First-principles data

Calculations on a neutral vacancy on the lithium sublattice (V_{Li}) in Li2RbF3 (I4/mmm, no. 139) (30 atoms per supercell) with BLYP yield a net spin moment of the cell of 1 μB and a largest spin moment on one atom of 0.127 μB.

With DFT (r2SCAN), we obtain for the (1 1 0) surface of Al5PdRh4 (P4/mmm, no. 123) (thickness t = 6.3 Å) a density of states within about 0.2 eV of the Fermi level of 0.518 states/eV per atom.

Calculations on the (1 0 0) surface of Zn2Mg2Sr (I4/mmm, no. 139) (thickness t = 8.8 Å) with r²SCAN+rVV10 yield a work function of 3.38 eV.

Calculations on the (1 0 0) surface of In4SbSe3 (I4/mmm, no. 139) (thickness t = 5.9 Å) with DFT (PBEsol) yield a work function of 4.41 eV.

Calculations on GaRh2YSi (P4/nmm, no. 129) with DFT (r2SCAN) yield a density of states within about 0.4 eV of the Fermi level of 0.537 states/eV per atom.

Calculations on Y3Zn4Al7 (P-1) with vdW-DF-cx yield a density of states within about 0.4 eV of the Fermi level of 0.366 states/eV per atom.

With hybrid DFT (HSE06), we obtain for a thin (001)-oriented layer of CaLiAs (film thickness ~8 Å) a calculated smallest direct gap of 1.206 eV.

With hybrid DFT (HSE06), we obtain for a substitutional aluminum impurity at the indium site (Al_{In}) (site 1 of 2) in ordered In0.5Ga0.5N (Cc, no. 9) (site fraction 1/12) (remark: doubtful: the cell isn't fully relaxed) a calculated widest gap near the Fermi level of 1.796 eV and a calculated gap between filled and empty levels of 1.796 eV. In the lab, In0.5Ga0.5N (alloy, wurtzite, P63mc) shows a band gap of 1.75 eV (film, 295 K, optical absorption).

With hybrid DFT (HSE06), we obtain for Mn2La2O3Se2 (I4/mmm, no. 139) (remark: not the ground state) a largest spin moment on one atom of 4.186 μB. Experiment gives it an ordered moment of 4.147 μB (for Mn, 6 K, neutron powder diffraction).

Calculations on the (010) surface of SrMg5In6 (Cmmm) (14.2 Å film) with hybrid DFT (HSE06) yield a calculated band gap of 0.00 eV.

With TM, we obtain for a neutral vacancy on the copper sublattice (V_{Cu}) in CuNi4Zr (F-43m, no. 216) (24 atoms per supercell) a density of states within about 0.4 eV of the Fermi level of 0.759 states/eV per atom.

Calculations on a neutral vacancy on the tellurium sublattice (V_{Te}) (site 5 of 7) in Zn6CdTe7 (R3m, no. 160) (42 atoms per supercell) with DFT (r2SCAN) yield a calculated widest gap near the Fermi level of 1.409 eV and a calculated gap between filled and empty levels of 1.409 eV.